{"compound": "zincblende InP", "system": "-0.75% uniaxial deformation along [110]", "method": "RPBE", "orientationally averaged effective hole mass (harmonic average) [m_e]": 0.126, "measured": "unstrained InP (F-43m): hole mass = 0.56 m_e (300 K)"}
{"compound": "orthorhombic ordered HfSn0.5Ge0.5O4", "space_group": "Immm, orthorhombic", "method": "DFT (PBE)", "orientationally averaged effective hole mass (harmonic average) [m_e]": 1.735}
{"compound": "monoclinic Br2 Mn1", "space_group": "C2/m, monoclinic", "method": "MS2", "remark": "doubtful", "orientationally averaged effective hole mass (harmonic average) [m_e]": 1.419}
{"compound": "ordered W0.25Mo0.75S2", "system": "freestanding sheet, uniaxial Δa/a0 = +4.5%, with a the shortest lattice vector", "method": "DFT (r2SCAN)", "orientationally averaged effective hole mass (harmonic average) [m_e]": 1.802, "E(ε) − E(0) [meV/atom]": 21.70, "uniaxial stress (tension positive) [N/m]": 5.097}
{"compound": "ZrTi2GeO8", "space_group": "P2", "system": "-1.5% uniaxial strain along [010]", "method": "DFT-LDA", "remark": "doubtful", "orientationally averaged effective hole mass (harmonic average) [m_e]": 3.761}
{"compound": "rhombohedral Al2 O6 Pb1 Zr1", "space_group": "R32, rhombohedral", "method": "TPSS", "orientationally averaged effective hole mass (harmonic average) [m_e]": 1.206}
{"compound": "Al5GaN6", "space_group": "P4/mmm", "method": "MS2", "remark": "doubtful", "orientationally averaged effective hole mass (harmonic average) [m_e]": 0.573}
{"compound": "rhombohedral ordered Sc0.5Al0.5N", "space_group": "R-3m, rhombohedral", "method": "DFT (PBE)", "orientationally averaged effective hole mass (harmonic average) [m_e]": 0.483}
{"compound": "2H-WSe2", "system": "+1% equibiaxial strain in (0001), other strain components zero", "method": "PBE+D3(BJ)", "orientationally averaged effective hole mass (harmonic average) [m_e]": 0.794, "E(ε) − E(0) [meV/atom]": 2.778, "mean in-plane normal stress in the tension-positive convention [GPa]": 2.280, "measured": "WSe2 (monolayer, P63/mmc): hole mass = 0.45 m_e (monolayer, temperature dependence of Shubnikov-de Haas oscillation amplitude)"}
{"compound": "tetragonal PbTiO3", "space_group": "P4mm", "system": "+1.6% biaxial strain in the (110) plane, other dimensions held", "method": "PBE+U", "orientationally averaged effective hole mass (harmonic average) [m_e]": 0.613, "E(ε) − E(0) [meV/atom]": 3.165, "mean in-plane normal stress in the tension-positive convention [GPa]": 2.681}
{"compound": "tetragonal Al2 O6 Sr1 Zr1", "space_group": "I-42m, tetragonal", "method": "LAK", "orientationally averaged effective hole mass (harmonic average) [m_e]": 1.034}
{"compound": "ringwoodite (Mg2SiO4)", "system": "-0.8% uniaxial deformation along [110]", "method": "DFT (PBEsol)", "remark": "doubtful", "orientationally averaged effective hole mass (harmonic average) [m_e]": 2.215}
{"compound": "trigonal ordered In0.5Ga0.5P", "space_group": "P3m1, trigonal", "method": "DFT (PBE)", "orientationally averaged effective hole mass (harmonic average) [m_e]": 0.181}
{"compound": "monoclinic ordered Ge0.75Si0.25O2", "space_group": "C2/m, monoclinic", "method": "optB88-vdW", "orientationally averaged effective hole mass (harmonic average) [m_e]": 1.333}
{"compound": "monoclinic ordered GeS0.5Te0.5", "space_group": "Cm, monoclinic", "system": "+2% biaxial strain parallel to (001)", "method": "GLLB-SC", "orientationally averaged effective hole mass (harmonic average) [m_e]": 0.338}
{"compound": "delafossite CuRhO2", "system": "-0.8% uniaxial deformation along [1-100]", "method": "DFT (r2SCAN)", "remark": "doubtful", "orientationally averaged effective hole mass (harmonic average) [m_e]": 2.110}